Calculations on tetragonal yttrium phosphate with GGA-PBEsol yield a lattice constant c of 6.001 Å. As measured, YPO4 (I41/amd) has a = 6.882, c = 6.018 Å (diffraction).